Calculated properties

Pd7Se2 (space group P2_1/c, monoclinic), -2.4% (010) biaxial strain
functional: PET-OMat-S (machine-learned potential)
volume: 15.9 Å³/atom
measured: unstrained Pd7Se2 (P21/c): volume = 15.45 Å³/atom (diffraction)

WMo3S3Se5 (space group P3m1, trigonal)
functional: PBE+D3(BJ)
lattice constant a: 3.229 Å
lattice constant c: 24.98 Å
density: 7.091 g/cm³
mean distance to the nearest neighbour: 2.467 Å
shortest distance from Se to its first shell of neighbours: 2.517 Å
longest distance from Se to its first shell of neighbours: 2.535 Å

TaPbS2 (space group P6_3/mmc, hexagonal)
functional: PBE+SOC
remark: doubtful
density of states within about 0.2 eV of the Fermi level: 0.372 states/eV per atom

Ti2NbTa2C5 (space group R3m, rhombohedral)
functional: TPSS
density of states within about 0.2 eV of the Fermi level: 0.306 states/eV per atom

LuTaS2Se2, isolated sheet
functional: RPBE
remark: doubtful
ionization potential: 5.63 eV

SnGe2SeTe2 (space group Imm2, orthorhombic), +2.4% (001) biaxial strain
functional: revPBE
remark: doubtful: the gap is so narrow that the bands may be crossed or inverted
computed smallest direct gap: 0.046 eV

Ti3Cu2Al (space group Pmmn), +2.4% uniaxial strain along [010]
functional: r2SCAN
density of states within about 0.4 eV of the Fermi level: 0.519 states/eV per atom

Rb2CaH4 (space group I4/mmm, tetragonal), -1% (110) biaxial strain
functional: r2SCAN
strain normal to the (110) plane: 0.486 %

1T-TiTe2 (space group P-3m1, trigonal)
functional: rev-vdW-DF2
density of states within about 0.2 eV of the Fermi level: 0.486 states/eV per atom
mean Fermi velocity: 4.204 10⁵ m/s

MgCd2Zn2Te5 (space group R3m, rhombohedral)
functional: PBE+D3(BJ)
volume: 32.0 Å³/atom

InGaS3 (space group C2/m, monoclinic)
functional: r2SCAN+D4
hole mass (harmonic mean over directions): 0.317 m_e

Bi2P2S3 (space group R-3m, rhombohedral)
functional: RPBE
formation energy: 0.16 eV/atom